Calculations on Na₂Te₂O₅ (space group C2/c) with r2SCAN meta-GGA yield a n(Te 5s) per atom summed over filled states of 1.3, an occupied Te 5s band center relative to the valence band maximum of -8.34 eV, a n(Te 5p) per atom summed over filled states of 2.0, an occupied Te 5p band center relative to the valence band maximum of -4.17 eV, a n(O 2p) per atom summed over filled states of 5.0 and an occupied O 2p band center relative to the valence band maximum of -2.50 eV.
With r2SCAN meta-GGA, we obtain for ScMn₆Sn₆ (space group P6/mmm) a largest magnetic moment from the spin density integrated over an atomic sphere of 3.57 μ_B and an energy of the lowest competing magnetic order relative to the lowest altermagnetic order of -101 meV per magnetic atom. Measurements on ScMn6Sn6 (P6/mmm) find an ordered moment of 2.19 μB (for Mn, 2 K, neutron diffraction).
Calculations on Sr2GeN2 (space group Cmce) with r2SCAN meta-GGA yield a bare plasma frequency ω_pl of 0.68 eV, an rms Fermi velocity ⟨v_F²⟩^(1/2) of 2.93 ×10⁵ m/s, an interconnect figure of merit ρλ of 332 ×10⁻¹⁶ Ω m², a minimum plasma energy ħω_p of 0.27 eV, a largest principal value of ω_p of 1.00 eV and a product of resistivity and electron mean free path along the most favourable axis of 169 ×10⁻¹⁶ Ω m².
With r2SCAN+U, we obtain for NiF2 (space group Pbcn) a mean combined spin moment of each Ni atom and the polarization it induces of 2 μ_B.
With r2SCAN meta-GGA, we obtain for MgRuZn₆ (space group C2/m) an average volume per atom of 14.3 Å^3/atom.
Calculations on AgCrHfS4 (space group P2) with r2SCAN shifted to the HSE06 gap yield a calculated absorption onset relative to the band gap of 0.28 eV, a direct-transition absorption onset at α = 10 × 10⁴ cm⁻¹ of 2.52 eV, a direct-transition absorption coefficient α(589 nm) of 0.00 per μm and a limiting efficiency of a 0.5-micrometre-thick solar cell based on the direct absorption spectrum of 16.2 %.
Calculations on Ca₂LaSe₃ (space group Immm) with r2SCAN+rVV10 yield a position of the reflectivity dip of 580 nm and a reflectance at the local minimum of the reflection spectrum of 7 %.
With r2SCAN meta-GGA, we obtain for Sn-119 Mossbauer data on La₁₂Pd₅Sn (space group Immm) a tin isomer shift referenced to SnO₂ or CaSnO₃ of 1.82 mm/s, a ΔE_Q(Sn) of -0.52 mm/s, an electric field gradient V_zz at Sn of 5.67 ×10²¹ V/m² and an electric field gradient asymmetry η at the tin nucleus of 0.82.
With r2SCAN meta-GGA, we obtain for ThV₄O₁₂ (space group I4₁/acd) an average volume per atom of 15.8 Å^3/atom.
With r2SCAN meta-GGA, we obtain for ScNb₄Ru₅ (space group P4/mmm) an enthalpy of formation of -0.36 eV/atom.
Calculations on C₁₄H₁₃PS (space group P2₁) with r2SCAN+rVV10 yield a n(C 2p) per atom summed over filled states of 3.1, a n(H 1s) per atom summed over filled states of 0.7, an occupied H 1s band center relative to the valence band maximum of -5.59 eV, a n(P 3p) per atom summed over filled states of 2.6, a n(S 3p) per atom summed over filled states of 4.7 and an occupied S 3p band center relative to the valence band maximum of -0.89 eV.
Calculations on Zr₂Ni₂Sn (space group Cmmm) with r2SCAN meta-GGA yield an unscreened Drude ħω_p of 4.30 eV, a minimum unscreened plasma energy over polarizations of 2.69 eV, a lowest bulk plasmon energy of 16.05 eV, a solar absorptance of an opaque sample of 44 %, a visible light transmittance of a 10 nm film of 21 % and a width of the hyperbolic region of 0.00 eV.
With r2SCAN meta-GGA, we obtain for Hf₆ZnSe₂ (space group P6̄2m) a real part of the dielectric constant at a wavelength of 633 nm of -1.9 and an ε″(633 nm) of 28.
With r2SCAN+U, we obtain for NaFeF₄ (space group P2₁/c) a dE_g/dP of -11.4 meV/GPa, a calculated ∂E_g/∂(ln V) of 0.45 eV, a calculated dE_g^dir/d ln V of 0.52 eV, a d ln M/d ln V of -0.03 and an inverse volume compressibility of 39.4 GPa.
With r2SCAN meta-GGA, we obtain for RhIr₃Si₄ (space group Pm) a ρλ product along the least favorable axis of 115 ×10⁻¹⁶ Ω m² and a current spin polarisation P of 37 %.
With r2SCAN+U, we obtain for Rb₂U₃NpO₁₂ (space group C2/m) a magnitude of the Np spin magnetic moment with spin-orbit coupling of 1.60 μ_B and a net spin moment μ_S from a spin-orbit calculation of 0.98 μB per formula unit.
With r2SCAN+U, we obtain for CaMnO₂ (space group Pmmn) a bulk modulus of 135 GPa.
With r2SCAN meta-GGA, we obtain for Ta3Mo3N4 (space group P4mm) a 11 component of the elastic stiffness tensor in Voigt notation of 609 GPa, a 12 component of the elastic stiffness tensor in Voigt notation of 262 GPa, a 13 component of the elastic stiffness tensor in Voigt notation of 182 GPa, a 33 component of the elastic stiffness tensor in Voigt notation of 532 GPa, a 44 component of the elastic stiffness tensor in Voigt notation of 138 GPa and a 66 component of the elastic stiffness tensor in Voigt notation of 275 GPa.
With r2SCAN+rVV10, we obtain for BaAg3Sb2 (space group C2/m) a n(Sb 5p) per atom summed over filled states of 4.2 and a Sb 5p-band center vs. E_F (occupied states) of -2.79 eV.
With r2SCAN+rVV10 shifted to the HSE06 gap, we obtain for C₁₈H₁₃BrSe (space group P1̄) a RI (long-wavelength limit) of 1.95, an electronic part of the relative permittivity (ε_el) of 3.79, an index of refraction n for 589 nm light of 2.04, a long-wavelength refractive-index anisotropy of 0.382, a refractive-index anisotropy at 589 nm of 0.465 and an Abbe number of 11.
Calculations on BaGa₂SiSe₆ (space group P1) with r2SCAN+rVV10 yield an effective electron mass at 18° to the b* axis of 0.21 mₑ, an electron effective mass at 24° from [011̄] of 1.1 mₑ and an electron effective mass m_e* at 5° from a of 1.7 mₑ.
With r2SCAN meta-GGA, we obtain for SrAgF₆ (space group P1̄) a bulk/shear modulus ratio of 2.03, a P-wave velocity V_P of 4.05 km/s, a transverse speed of sound of 2.21 km/s, a Debye velocity of 2.46 km/s, a θ_D of 312 K and a minimum lattice thermal conductivity κ_min of 0.85 W m-1 K-1.
With r2SCAN meta-GGA, we obtain for Ru2AlB2 (space group I4/mmm) a real part of the dielectric constant at a wavelength of 633 nm of 13 and an ε″(633 nm) of 6.2.
With r2SCAN meta-GGA, we obtain for Gd₂Mn₃Cu₉P₇ (space group P6̄) a n(Gd 5d) per atom summed over filled states of 2.3, a n(Gd 4f) per atom summed over filled states of 7.1, a Gd 4f-band center vs. E_F (occupied states) of -5.62 eV, a n(Mn 3d) per atom summed over filled states of 5.6, a Mn 3d-band center vs. E_F (occupied states) of -3.54 eV and a n(Cu 3d) per atom summed over filled states of 9.7.